Computed values

DFT (PBE) gives Se substituting for S in a sheet of WS2 (1 in 24) a lattice constant a of 3.191 Å, a height between the outermost atoms of 3.337 Å, a mean distance from the doped site to its 3 nearest neighbours of 2.548 Å and a change in area per atom of 0.311 %.
DFT (PBE) gives a neutral Ag-on-Cd antisite in Ag3Cd [P63/mmc] (supercell size: 24 atoms) (remark: doubtful) a density of states within about 0.4 eV of the Fermi level of 0.328 states/eV per atom.
DFT (PBEsol) gives Cu replacing Co in CoNiO2 [R-3m] (1-in-7 replacement) a substitution energy of 1.69 eV.
SevenNet-l3i5 (machine-learned potential) gives CdMn3Te6Zn2 [P312] (remark: not the ground state) a shear modulus (Hill average) of 10.12 GPa, a Young's modulus (Hill average) of 28.26 GPa, an elastic constant C11 of 64.84 GPa, an elastic constant C12 of 42.32 GPa, an elastic constant C13 of 34.62 GPa and an elastic constant C33 of 60.60 GPa.
DFT (PBE) predicts that AgLiS [I4/mmm] has an electron effective mass of 0.36 m_e.
DFT (PBE) gives the (11-20) surface of ordered Mg0.5Zn0.5O [P3m1] (t_film = 6.6 Å) an electron affinity of 3.56 eV.
DFT (r2SCAN) predicts that Ga replacing Cd in CdLaLiP2 [Pmmm] (x_Ga = 16.7%) has a density of states within about 0.4 eV of the Fermi level of 0.253 states/eV per atom.
DFT (r2SCAN) gives the (111) surface of L12 AgAu3 (t_film = 9.4 Å) a mean distance to the nearest neighbour of 2.894 Å, a distance between the film's outermost nuclei of 7.207 Å and a shortest distance between two atoms of 2.887 Å.
DFT (PBE) gives Bi2GeSe2Te2 [Pmm2] a volume of 32.7 Å³/atom.
DFT (PBEsol) gives a neutral Ni-on-Si antisite (10-fold site) in CoNiSi4 [R-3m] (24-atom supercell, referenced to the pure elements) a formation energy of 1.15 eV.
DFT (PBE) gives a neutral Pt-on-Te antisite in PtTe [R-3m] (Pt-rich case, periodic cell with 28 atoms) (remark: doubtful: it includes the strain energy of another functional's geometry) a formation energy of 1.09 eV.
In the lab, O2W (P21/c) shows a work function of 4.95 eV. DFT (LDA) gives the (001) surface of rutile O2W (t_film = 9.3 Å) a work function of 3.76 eV.
DFT (PBE) predicts that alpha-Zr [P63/mmc] has a density of states within about 0.4 eV of the Fermi level of 1.127 states/eV per atom.
PBE+D3(BJ) predicts that I replacing Te (next to 3 Bi and 3 Y) in BiTe3Y [R3m] (biaxial ε_∥ = +0.8% on (0001), 4.76% I) has a computed widest gap near the Fermi level of 0.800 eV and a computed gap between filled and empty levels of 0.000 eV.
DFT (PBE) gives GeO8Pb2Si [Pmmm] (remark: doubtful: it includes the strain energy of another functional's geometry) a formation energy of -1.19 eV/atom.
DFT (PBE) predicts that Sn3Si3Ge10 [Imm2] has a volume of 25.4 Å³/atom.
DFT (LDA) gives the (11-20) surface of MgCdSe2 [P3m1] (8.5 Å film) an ionization potential of 6.29 eV.
revTPSS gives P substituting for O (site 2 of 2) in CdZnSiO4 [I212121] (1 in 16) a computed widest gap near the Fermi level of 0.914 eV and a computed gap between filled and empty levels of 0.914 eV.
r²SCAN+D3(BJ) gives a sheet of NbWS2Te2 [Cm] (2 layers) (remark: doubtful) a work function of 4.90 eV.
DFT (LDA) predicts that the (110) surface of Al2NbRuTi [I4mm] (t_film = 6.5 Å) (remark: doubtful: it includes the strain energy of another functional's geometry) has a surface energy of 2.12 J/m2.
EAM (force field) gives Mo2TaW2 [C2/m] a volume of 16.2 Å³/atom.
LAK gives Bi3O14SbSn4 [R-3m] (remark: doubtful: it includes the strain energy of another functional's geometry) a formation energy of -1.72 eV/atom.
SevenNet-l3i5+D3(BJ) (machine-learned potential) gives a neutral Y vacancy (site 1 of 2) in cubic Y2O3 [Ia-3] (40-atom cell, Y-rich) a formation energy of 14.06 eV.
DFT (PBEsol) predicts that the (101) surface of defect stannite Ga2S4Zn (t_film = 18.6 Å) has an electron affinity of 4.50 eV.
In experiments on N4Si3 (P63/m), the volume is 10.40 Å³/atom (295 K, diffraction). non-SCC DFTB (tight binding) gives β-N4Si3 a volume of 10.5 Å³/atom.
DFT (PBEsol) gives a neutral N vacancy defect (site 4 of 4) in Ge2N4Si [Cc] (28-atom supercell, referenced to the pure elements) (remark: doubtful: the cell isn't fully relaxed) a formation energy of 2.50 eV.
PET-OMAD-S+D3(BJ) (machine-learned potential) gives ordered Cd0.5Zn0.5Br2 [P-1] a volume of 25.1 Å³/atom.
PBE+D3(BJ) gives a 2D sheet of SSeZr [P3m1] (3-layer-thick film) a computed smallest direct gap of 1.167 eV.
DFT (PBEsol) predicts that a neutral Ge-on-Si antisite (site 1 of 7) in Ge5Si7 [P3m1] (36-atom cell) has a mean outward shift of the defect site's first shell of neighbours of 0.040 Å and a largest shift of a host atom of 0.043 Å.
hybrid DFT (HSE06) gives a neutral native Ca interstitial in Ca2Ge [Fm-3m] (supercell size: 48 atoms) a net spin moment of the cell of 2 μB and a largest spin moment on one atom of 0.039 μB.
LDA (VWN) gives a 2D sheet of HSi [P-3m1] (2-layer-thick film) a computed band gap of 1.99 eV.
PBE+D3(BJ) predicts that the (101) surface of defect stannite In2Se4Zn [I-42m] (t_film = 5.2 Å) has an ionization potential of 6.19 eV.